First-principles data

Compound & Space group & System & experimental value & Functional & Remark & Result \\
\hline
monoclinic Ag₂CO₃ & P2₁/m & - & a = 4.852, b = 9.549, c = 3.254 Å (295 K, synchrotron X-ray powder diffraction, on the paper's own axes), density 6077 kg/m³ (298 K) & r²SCAN & - & lattice constant a 3.180 Å; lattice constant b 9.643 Å; lattice constant c 4.903 Å; density 6.103 g/cm³; mean distance to the nearest neighbour 1.597 Å; β of the conventional cell 93.59 ° \\
orthorhombic Al₄Ga₃InLa₂ & Amm2 & - & - & PBEsol & - & lattice constant a 6.103 Å; lattice constant b 6.093 Å; lattice constant c 11.19 Å; density 5.666 g/cm³; mean distance to the nearest neighbour 2.717 Å \\
tetragonal InP & I4/m & under an applied pressure of 1 GPa & InP (F-43m) at ambient pressure: density 4.787 g/cm³ (300 K) & PBEsol & - & lattice constant a 10.16 Å; lattice constant c 3.224 Å; density 5.820 g/cm³; mean distance to the nearest neighbour 2.558 Å; shortest distance from In to its first shell of neighbours 2.869 Å; longest distance from In to its first shell of neighbours 3.224 Å \\
monoclinic ClGa & C2/m & - & - & rVV10 & - & lattice constant a 9.013 Å; lattice constant b 4.737 Å; lattice constant c 5.813 Å; density 3.193 g/cm³; mean distance to the nearest neighbour 2.456 Å; β of the conventional cell 118.2 ° \\
orthorhombic BrH₄N & Imm2 & - & - & r²SCAN & doubtful: two programs disagree under PBEsol & lattice constant a 4.995 Å; lattice constant b 6.798 Å; lattice constant c 4.724 Å; mean distance from the Br site to its 4 nearest neighbours 2.451 Å \\
triclinic In₂MgS₃Se & P1 & [100] axis strained uniaxially by +3.6% & - & r²SCAN & - & lattice constant a 5.896 Å; lattice constant b 5.660 Å; lattice constant c 6.867 Å; density 3.820 g/cm³; mean distance to the nearest neighbour 2.486 Å; shortest distance from S to its first shell of neighbours 2.464 Å \\
monoclinic GeMgO₃ & P2₁/m & biaxially strained by +2.4% in the (001) plane & unstrained GeMgO3 (ilmenite, R-3): density 4.97 g/cm³ & HSE06+D3 & - & lattice constant a 5.653 Å; lattice constant b 3.045 Å; lattice constant c 7.336 Å; density 3.872 g/cm³; mean distance to the nearest neighbour 1.799 Å; shortest distance from O to its first shell of neighbours 1.726 Å \\
rhombohedral AlIn₂N₄Sc & R3̄m & under an applied pressure of 2 GPa & - & r²SCAN & - & lattice constant a 3.164 Å; lattice constant c 30.95 Å; density 6.641 g/cm³; mean distance to the nearest neighbour 2.204 Å; shortest distance from In to its first shell of neighbours 2.289 Å; longest distance from In to its first shell of neighbours 2.313 Å \\